Calculated properties

Na6Cu9P8O32 (P-1) by HSE → theoretical electronic band gap 3.57 eV
PaLiF6 (R-3) by r²SCAN → theoretical electronic band gap 4.80 eV
RbMnSbI6 (P312) by r2SCAN+U+rVV10 → theoretical electronic band gap 2.66 eV
CrLaGe3 (P63/mmc) by r²SCAN → theoretical electronic band gap 0.00 eV [expt.: band gap = 0 eV (hexagonal, metallic, no gap)]
C4H3NO4S4 (P21/c) by HSE → theoretical electronic band gap 2.01 eV
FeMnO3 (Ibca) by r2SCAN+U → theoretical electronic band gap 1.32 eV
AuCaP (Pnma) by HSE → theoretical electronic band gap 1.24 eV
Al2MgTe4 (I-42m) by HSE → theoretical electronic band gap 2.27 eV
Ga2TeSe4 (I4/m) by HSE → theoretical electronic band gap 2.20 eV
Ca4Si3O11H2 (Ama2) by HSE → theoretical electronic band gap 6.60 eV
Sn3Sc5As (P63/mcm) by HSE → theoretical electronic band gap 0.00 eV
In6LaBa (Pmm2) by r²SCAN → theoretical electronic band gap 0.00 eV